Computed values

crystal	space group	system	measured	method	remark	calculated E_g [eV]
GaVO4	Cmcm	on the lattice of AlVO4	-	HSE	-	5.0
SrHg4As2	R-3m, rhombohedral	-2.4% [11-20] uniaxial strain	-	GGA-PBEsol	-	0.0
Pb5S2SeTe2	I4mm, tetragonal	under biaxial strain of +1% in the (110) plane	-	r²SCAN	-	0.9
BiTi2	I4/mmm, tetragonal	8 GPa	-	GGA-PBEsol	-	0.0
Ca3Hf2S7	I4/mmm	on the lattice of Ca3Hf2Se7	-	r²SCAN	-	0.9
TaP	I41md, tetragonal	-	band gap = 0 eV (metallic, no gap)	HSE	-	0.0
TlLi2AsS4	I-42m, tetragonal	under biaxial strain of +1.5% in the (100) plane	-	TASK	-	2.3
Pu2C3-type Y2C3	-	+1.6% [001] uniaxial strain	unstrained Y2C3 (I-43d): band gap = 0 eV (a metal, no gap)	GGA-PBEsol	-	0.0
CrAgTe2	R-3m, rhombohedral	-	-	HSE	doubtful	0.2
SrBa4Se4S	Immm	-	-	HSE	-	2.9
Zn4CdS2Se3	R3m, rhombohedral	-	-	HSE	-	2.4
C7H8O2Te	P-1, triclinic	2 GPa	-	r²SCAN+D3(BJ)	-	1.9
NiPtFe4	P6/mmm, hexagonal	ε_biax = +2% in the (0001) plane, all other strains zero	-	DFT-LDA	-	0.0
PtVHfS6	Cm, monoclinic	-	-	HSE	-	0.9
Mg2CaGe2	I4/mmm, tetragonal	cell parameters taken from BaMg2Ge2	-	LDA+U+SOC	-	0.0
GaIn5N2As4	Cm, monoclinic	-	-	r²SCAN	-	0.0
ZrCaSiGeO7	P1, triclinic	-	-	HSEsol	-	6.3
Ba2OHI	P1	-	-	r²SCAN50	-	6.4
Be2Si2PAs3	C2, monoclinic	-	-	r²SCAN	-	1.3
RhVTi	P2/c, monoclinic	-	-	optB88-vdW	-	0.0
A15 IrTi3	-	uniaxial strain ∥ [110]: +2.25%, transverse dimensions constant	unstrained IrTi3 (A15, Pm-3n): band gap = 0 eV (a metal, no gap)	GGA-PBEsol	-	0.0
As4Te3	R-3m, rhombohedral	under biaxial strain of +0.8% in the (0001) plane	-	HSE	-	0.0
ScY3O6	R-3, rhombohedral	uniaxial strain ∥ [0001]: +4.5%, transverse dimensions constant	-	HSE	-	5.9
Sr2Pb2SiGe	Imma	-	-	HSE	-	0.0